Simulation summary

Within LDA, potassium dichloroargentate(I) (space group #164) is found to have a computed minimum direct band gap of 2.793 eV. Cs₂HF (space group #166) (uniaxially strained by +2.4% along [0001]) was studied in r2SCAN+rVV10, where its computed minimum direct band gap equals 3.721 eV. Al₂InSb₃ (space group #156) was studied in HSE06, where its computed minimum direct band gap equals 1.066 eV. Within rSCAN, anhydrous sodium sulfate-V (+3% (001) biaxial strain, out-of-plane dimension fixed) is found to have a computed minimum direct band gap of 5.691 eV. Within GGA-PBE, HfGeO4 (space group I41md) is found to have a computed minimum direct band gap of 1.782 eV. An ultrathin sheet of zirconium nitride bromide (ε_biax = -1% in plane) was studied in r2SCAN+rVV10, where its computed minimum direct band gap equals 2.349 eV. Measurements on SiO2 (P42/mnm) find an optical gap of 8.75 eV (single crystal, 290 K, optical absorption threshold). α-quartz silicon dioxide was studied in HSE06@PBE, where its computed minimum direct band gap equals 7.987 eV. When MgGeP2 (sphalerite, F-43m) is measured, the band gap is 2.0 eV. Within HSE06@PBE, magnesium germanium diphosphide (space group #122) is found to have a computed minimum direct band gap of 2.050 eV. ordered AlAs₀.₅Sb₀.₅ (space group #160) (+1.5% (0001) biaxial strain, out-of-plane dimension fixed) was studied in PBE+D3(BJ), where its computed minimum direct band gap equals 0.384 eV. BiAlO3 (space group P63/mmc) was studied in HSE06@PBE, where its computed minimum direct band gap equals 2.822 eV. GeSi₅ (space group #44) was studied in GGA-PBE, where its computed minimum direct band gap equals 1.032 eV. An ultrathin sheet of indium(II) telluride (ε_biax = -1% in plane) was studied in PW91, where its computed minimum direct band gap equals 1.618 eV. Within HSE06, AlSc₂LuN₄ (space group #139) (under 6 GPa pressure) is found to have a computed minimum direct band gap of 1.238 eV. Within HSE06@PBE, In₈GeSiO₁₆ (space group #2) is found to have a computed minimum direct band gap of 2.754 eV. Measurements on In0.5Ga0.5P (alloy, F-43m) find a band gap of 1.85 eV (direct). ordered In₀.₅Ga₀.₅P (space group #115) was studied in HSE06@PBE, where its computed minimum direct band gap equals 1.538 eV. Within GW (G0W0@PBE), aluminium tantalate (space group #115) (under 16 GPa pressure) is found to have a computed minimum direct band gap of 4.820 eV. ordered Cs₀.₇₅Rb₀.₂₅Cl (space group #65) (uniaxially strained by +2% along [010]) was studied in HSE06@PBE, where its computed minimum direct band gap equals 6.152 eV. Experiment gives ZnTiO3 (R-3) a band gap of 3.1 eV. ilmenite-type zinc metatitanate was studied in LDA, where its computed minimum direct band gap equals 2.977 eV. As measured, CdSe (P63mc) has a band gap of 1.8 eV (0 K). wurtzite cadmium(II) selenide (space group #186) was studied in revPBE+D3, where its computed minimum direct band gap equals 0.814 eV. When MoWS2Se2 (alloy, P63/mmc) is measured, the optical gap is 1.74 eV (nanostructure, UV-Vis absorbance). Within LDA, MoWS₂Se₂ (space group #6) (+4.5% [100] uniaxial strain, lateral dimensions fixed) is found to have a computed minimum direct band gap of 1.431 eV. Experimentally, NbPb2ScO6 (alloy, Pm-3m) has a band gap of 3.2 eV (optical absorption edge). Within GGA-PBE, NbPb₂ScO₆ (space group #38) is found to have a computed minimum direct band gap of 2.860 eV. Within PBE0@PBE, indium metaphosphate (space group #9) (-0.8% (001) biaxial strain) is found to have a computed minimum direct band gap of 7.113 eV. Within HSE06@PBE, Zn₂CdO₃ (space group #8) (uniaxially strained by +3% along [100]) is found to have a computed minimum direct band gap of 1.732 eV. Within r²SCAN, SiGe (space group Cm) is found to have a computed minimum direct band gap of 1.104 eV. Within PBE+D3(BJ), tetragonal silicon(IV) sulfide (space group #122) (+1.5% (001) biaxial strain) is found to have a computed minimum direct band gap of 3.010 eV. In the lab, SnO2 (P42/mnm) shows a band gap of 3.7 eV (n-type). Within HSE06@PBE, rutile stannic oxide (space group #136) (+1.2% (001) biaxial strain) is found to have a computed minimum direct band gap of 2.600 eV. Hf2ZrTiO8 (space group Pmm2) was studied in LDA, where its computed minimum direct band gap equals 2.815 eV. An ultrathin sheet of ordered InSe₀.₅S₀.₅ was studied in revPBE, where its computed minimum direct band gap equals 1.714 eV. Within PBE+rVV10L, Cs2LiAgCl4 (space group P4mm) is found to have a computed minimum direct band gap of 3.373 eV. Experiment gives PbSe0.5Te0.5 (alloy, Fm-3m) a band gap of 0.3 eV (300 K, optical gap). ordered PbSe₀.₅Te₀.₅ (space group #123) was studied in LDA (remark: doubtful: the gap is so narrow that the bands may be crossed or inverted), where its computed minimum direct band gap equals 0.069 eV. ordered Ge₀.₅Si₀.₅O₂ (space group #65) (uniaxially strained by -2% along [100]) was studied in HSE06@PBE, where its computed minimum direct band gap equals 4.733 eV. nickel(II) stannate (space group #161) was studied in revPBE, where its computed minimum direct band gap equals 0.518 eV.